Crystal & Space group & Case & Method & Remark & Result & measured \\
\hline
scandium aluminum gallium oxide ScAlGa2O6 & No. 8 & - & DFT-PBEsol & - & formation energy -2.56 eV per atom & - \\
magnesium copper oxide MgCuO2 & No. 31 & (100) slab, 5.0 Å thick film & DFT-PBEsol & - & density of states within about 0.2 eV of the Fermi level 0.459 states/eV per atom; spin polarisation near the Fermi level -66.29 %; largest spin moment on one atom 0.606 μB & - \\
As1 B1 In1 P1 & No. 24 & - & revPBE & doubtful: it includes the strain energy of another functional's geometry & energy of mixing from InBAs2 and InBP2 in the P-4m2 structure 0.654 meV/atom & - \\
ordered Pt2Si0.25Ge0.75 & No. 139 & - & PET-OMat-S (machine-learned potential) & - & shear modulus (Hill average) 55.69 GPa; Young's modulus (Hill average) 151.4 GPa; elastic constant C11 335.8 GPa; elastic constant C12 98.03 GPa; elastic constant C13 135.9 GPa; elastic constant C33 222.6 GPa & - \\
Cl1 Ge2 P1 Zr2 & No. 99 & N dopant on a P site (NP), 1 of 4 replaced & AM05 & doubtful & density of states within about 0.4 eV of the Fermi level 0.243 states/eV per atom & - \\
Ga1 Ge2 Te2 Tl1 & No. 160 & 2D slab, 1 ML & PBE+D3(BJ) & doubtful & work function 4.99 eV & - \\
ordered PbS0.5Se0.5 & No. 166 & Bi dopant on a Pb site (BiPb), 1 of 14 replaced & DFT-PBEsol & - & lattice constant a 4.231 Å; lattice constant c 20.87 Å; mean distance from the doped site to its 6 nearest neighbours 2.911 Å; change in volume per atom -0.225 % & - \\
bismuth gallium oxide BiGaO3 & No. 161 & (11-20) slab, 11.0 Å thick film & r2SCAN+rVV10 & - & electron affinity 3.98 eV & - \\
monoclinic Ga2O3 & - & - & PBE+D3(BJ) & - & theoretical band gap 2.19 eV & band gap 4.85 eV (β, approximate) \\
ordered In0.2Ga0.8As & No. 8 & Sn dopant on a Ga site (SnGa) (site 3 of 4), 1 of 12 replaced & DFT-PBE & - & theoretical gap between filled and empty levels 0.000 eV & - \\
Cl3 In4 N3 & No. 8 & - & DFT-PBEsol & - & lowest optical phonon at the zone centre (negative if imaginary) 39.67 cm⁻¹ & - \\
Sc5InN6 & Cmmm & O substituting for N (site 1 of 4), 1 in 12 & DFT-PBE & - & lattice constant a 4.544 Å; lattice constant b 13.60 Å; lattice constant c 4.570 Å; mean distance from the doped site to its 6 nearest neighbours 2.326 Å; change in volume per atom -0.288 % & - \\
wurtzite CdTe & P63mc & neutral Te-on-Cd antisite, 36-atom cell & DFT-r2SCAN & doubtful & theoretical widest gap near the Fermi level 0.868 eV & CdTe (P63mc): band gap 1.47 eV (film, UV-Vis absorption) \\
orthorhombic antiperovskite Ca3NAs & - & (001) slab, 13.3 Å thick film & DFT-PBEsol & - & mean distance to the nearest neighbour 2.463 Å; distance between the film's outermost nuclei 12.27 Å; shortest distance between two atoms 2.208 Å & - \\
H1 Si1 & No. 164 & 2D slab, 4L & rev-vdW-DF2 & - & electron affinity 3.28 eV & - \\
Ge1 Si1 W1 & No. 107 & - & DFT-PBE & - & formation energy -0.11 eV per atom & - \\
ordered In0.2Ga0.4Al0.4N & No. 8 & neutral Al vacancy (VAl) (site 2 of 2), 30-atom cell, chemical potentials of the pure elements & MACE-MPA-0 (machine-learned potential) & - & formation energy 8.65 eV & - \\
Bi1 Sb1 Se1 Te2 & No. 10 & 2D slab, 1 ML & PET-OMat-S+D3(BJ) (machine-learned potential) & - & cleavage energy 0.39 J/m² & - \\
B1 Mg1 Na1 O3 & No. 15 & neutral Na vacancy (VNa), 36-atom cell, chemical potentials of the pure elements & DFT-PBEsol & - & formation energy 3.52 eV & - \\
O4 P1 Y1 & - & (100) slab, t ≈ 10 Å, outermost O atoms replaced with Se & DFT-PBEsol & - & ionization energy 4.59 eV & - \\
ordered TiPtGe0.5Si0.5 & No. 115 & Au dopant on a Pt site (AuPt), 1 of 16 replaced & DFT-PBE & doubtful: the moment doesn't fit the electron count, so bands are partly filled on this k-mesh & theoretical widest gap near the Fermi level 0.868 eV; theoretical gap between filled and empty levels 0.000 eV & - \\
WMoS4 & Cm & sheet, 1 layer & PBE+D3(BJ) & - & formation energy -0.90 eV per atom & - \\
AgCu & P3m1 & (11-20) surface, 6.9 Å film & DFT-PBEsol & - & work function 4.38 eV & - \\
Hf2S3Se & - & neutral Hf vacancy (next to 5 S and 1 Se) in a sheet, 36-atom cell & DFT-PBEsol & - & electron affinity 5.04 eV & - \\